Simulation summary

crystal; symmetry; case; method; result; measured
Ge1 In1 Te3; R-3; temperature: 300; r2SCAN+rVV10; "phonon thermal conductivity κ_ph in the direction where it is highest, from the Boltzmann equation with r2SCAN at 300 K 2.28 W m⁻¹ K⁻¹; κ_L (avg., isotopically pure, 300 K, r2SCAN-BTE) 1.76 W m⁻¹ K⁻¹; four-phonon contribution to the total scattering rate of heat-carrying phonons at 300 K (BTE, r2SCAN) 6.5 %; phonon mean free path at 50% cumulative lattice thermal conductivity at 300 K (BTE, r2SCAN) 36.9 nm; lattice thermal conductivity along the a axis at 300 K from the Boltzmann transport equation with r2SCAN 2.28 W m⁻¹ K⁻¹; κ_ph(300 K) parallel to b from the Peierls–Boltzmann equation at the r²SCAN level 2.28 W m⁻¹ K⁻¹"; thermal conductivity = 0.78 W/(m K) (polycrystal, 295 K, laser flash with Dulong-Petit heat capacity)
pseudocubic Si3P4; P-43m; -; r2SCANh; formation energy from the elements -0.1 eV/atom; -
Hf2 Se2 Si1; R-3m; -; r2SCAN+rVV10; volume 22 A^3/atom; -
wurtzite CdSe; P63mc; -; phonons at Γ and the response to a field (r2SCAN+rVV10); "low-frequency dielectric constant used as input to AMSET 9.6; effective polar optical phonon energy 26 meV"; -